With r2SCAN+U, we obtain for FeP2O7 [P21] an atomic volume of 13.6 Å3/atom.
Calculations on thiospinel Sc2FeS4 with DFT-r2SCAN yield an atomic volume of 20.7 Å3/atom. Experiment gives it a volume of 20.68 Å³/atom (diffraction).
With r2SCAN+U, we obtain for FeBi2O6 [P-3, trigonal] an atomic volume of 13.1 Å3/atom.
With DFT-r2SCAN, we obtain for Mg2Al4ZrSiN8 [Pm] an atomic volume of 10.8 Å3/atom.
Calculations on In2B3 [C2/m, monoclinic] with DFT-r2SCAN yield an atomic volume of 15.8 Å3/atom.
With DFT-r2SCAN, we obtain for Nb4MnTe4 [P4/m, tetragonal] an atomic volume of 31.4 Å3/atom.
Calculations on MoZr3N5 [Pnma, orthorhombic] with DFT-r2SCAN yield an atomic volume of 11.7 Å3/atom.
With r2SCAN+rVV10, we obtain for Bi3GdO6 [P-1, triclinic] an atomic volume of 15.9 Å3/atom.
Calculations on Ca2Bi2(PO4)3Cl [Cm] with DFT-r2SCAN yield an atomic volume of 15.3 Å3/atom.
With DFT-r2SCAN, we obtain for Fe3Mn3Si2B [P-62m, hexagonal] an atomic volume of 11.2 Å3/atom.
With DFT-r2SCAN, we obtain for Ca3O2 [P4/nmm, tetragonal] an atomic volume of 19.9 Å3/atom.
With DFT-r2SCAN, we obtain for Sn3Al2Mn2Si2 [I4/mmm, tetragonal] (spin polarisation off) an atomic volume of 18.0 Å3/atom.
With DFT-r2SCAN, we obtain for GeIr2O6 [Pbcn, orthorhombic] an atomic volume of 10.2 Å3/atom.
With DFT-r2SCAN, we obtain for zinc molybdate (ZnMoO4) [I-4, tetragonal] an atomic volume of 24.5 Å3/atom. In experiments on ZnMoO4 (P-1), the volume is 14.27 Å³/atom (diffraction).
With r2SCAN+rVV10, we obtain for SnCu4Te4 [I-4, tetragonal] (spin polarisation off) an atomic volume of 23.0 Å3/atom.
With r2SCAN+U, we obtain for MoFeY2O6 [P21/c, monoclinic] an atomic volume of 11.8 Å3/atom.